{"compound": "La3CoAlS7", "space_group": "P63", "system": "spins ferromagnetic", "method": "r²SCAN", "magnetic moment [μB/atom]": 0.25}
{"compound": "trirutile Ta₂VO₆", "method": "HSE", "remark": "not the ground state", "magnetic moment [μB/atom]": 0.33}
{"compound": "Fe₂MnNi", "space_group": "No. 225", "system": "on the lattice of Fe2MnPt", "method": "DFT-LDA", "magnetic moment [μB/atom]": 2.18}
{"compound": "PuRh2Si2", "space_group": "I4/mmm", "method": "HSE", "remark": "not the ground state; doubtful: the cells may be in different spin or electronic states, so their differences needn't come from the stated change", "magnetic moment [μB/atom]": 1.06}
{"compound": "Pt2Pd2Ni5", "space_group": "C2/m", "method": "r²SCAN", "magnetic moment [μB/atom]": 0.61}
{"compound": "NiTiO3", "space_group": "R32", "method": "HSE", "remark": "not the ground state", "magnetic moment [μB/atom]": 0.40, "measured": "NiTiO3 (R-3): saturation moment per atom = 0.446 μB (in a saturating field, 1.5 K, pulsed-field magnetisation)"}
{"compound": "Mn2TiS4", "space_group": "Cm", "method": "GGA-PBEsol", "magnetic moment [μB/atom]": 0.36}
{"compound": "CoNi5", "space_group": "P4/mmm", "method": "r²SCAN-L", "magnetic moment [μB/atom]": 0.81}
{"compound": "Co₂In", "space_group": "No. 194", "method": "optB88-vdW", "magnetic moment [μB/atom]": 0.80}
{"compound": "ErAuZn₄", "space_group": "No. 216", "method": "GGA-PBEsol", "magnetic moment [μB/atom]": 0.40}
{"compound": "Pt5Ni2", "space_group": "I4/mmm", "method": "HISS", "remark": "doubtful: the run may have ended in a false, metastable or unconverged electronic or spin state", "magnetic moment [μB/atom]": 0.59}
{"compound": "Co₂Ag₃Ir₃", "space_group": "No. 38", "system": "on the lattice of Co2Ag3Cu3", "method": "SCAN+rVV10", "magnetic moment [μB/atom]": 0.64}
{"compound": "HfFe₄Al", "space_group": "No. 216", "system": "spins parallel", "method": "DFT-LDA", "magnetic moment [μB/atom]": 0.91}
{"compound": "BeMnS₂", "space_group": "No. 122", "system": "at 3 GPa", "method": "GGA-PBEsol", "magnetic moment [μB/atom]": 0.00}
{"compound": "D019 MoCo₃", "space_group": "No. 194", "system": "-2% uniaxial strain along [1-100]", "method": "GGA-PBEsol", "magnetic moment [μB/atom]": 0.19}
{"compound": "Li14MnCuO9", "space_group": "P3", "method": "HSE", "magnetic moment [μB/atom]": 0.24}
{"compound": "MnAl3", "space_group": "P42/mnm", "system": "+0.8% biaxial strain in the (001) plane", "method": "r²SCAN", "magnetic moment [μB/atom]": 0.25}
{"compound": "Ca₂CrO₄", "space_group": "No. 139", "system": "spins alternating (101) planes", "method": "GGA-PBEsol", "magnetic moment [μB/atom]": 0.00}
{"compound": "VCo₆Ge", "space_group": "No. 123", "system": "-1.5% biaxial strain in the (001) plane", "method": "TASK", "remark": "doubtful", "magnetic moment [μB/atom]": 0.83}
{"compound": "Mo8Co", "space_group": "I4/mmm", "method": "GGA-PBEsol", "magnetic moment [μB/atom]": 0.26}
{"compound": "HoSCl", "space_group": "No. 59", "system": "+1.5% uniaxial strain along [001], other dimensions held", "method": "rev-vdW-DF2", "magnetic moment [μB/atom]": 1.33}
{"compound": "Ba₂FePtO₆", "space_group": "No. 225", "system": "+0.8% biaxial strain in the (110) plane", "method": "r²SCAN", "magnetic moment [μB/atom]": 0.60}
{"compound": "PuGe", "space_group": "Pnma", "system": "+1% biaxial strain in the (100) plane", "method": "HSE12", "magnetic moment [μB/atom]": 2.91}
{"compound": "Mo3Pt12Al", "space_group": "P4/mmm", "system": "on the lattice of Cr3Pt12Al", "method": "optB88-vdW", "magnetic moment [μB/atom]": 0.24}
{"compound": "ZnMnSi", "space_group": "No. 129", "method": "DFT-LDA", "remark": "not the ground state", "magnetic moment [μB/atom]": 0.53}
{"compound": "Ni₂Fe₂Co₂Pd", "space_group": "No. 6", "system": "Pm order with 42% unlike pairs", "method": "HSE", "magnetic moment [μB/atom]": 1.75}
{"compound": "FePdP", "space_group": "No. 129", "method": "rVV10", "magnetic moment [μB/atom]": 0.05}
{"compound": "USn₃", "space_group": "No. 123", "system": "+4.5% biaxial strain in the (110) plane", "method": "r²SCAN", "magnetic moment [μB/atom]": 0.00}
{"compound": "ZrTa₂Fe₃", "space_group": "No. 123", "system": "spins ferromagnetic", "method": "DFT-LDA", "magnetic moment [μB/atom]": 0.32}
{"compound": "CrCu₂ZnN", "space_group": "No. 123", "method": "PBEsol+SOC", "magnetic moment [μB/atom]": 0.26}
{"compound": "Hf5TaVC3", "space_group": "P3m1", "system": "at 1.5 GPa", "method": "r²SCAN", "magnetic moment [μB/atom]": 0.18}
{"compound": "TaMnNiRh", "space_group": "I-4m2", "method": "HSE", "remark": "doubtful: it relaxed to a cell whose proportions differ from the given one's by over 8%", "magnetic moment [μB/atom]": 0.00}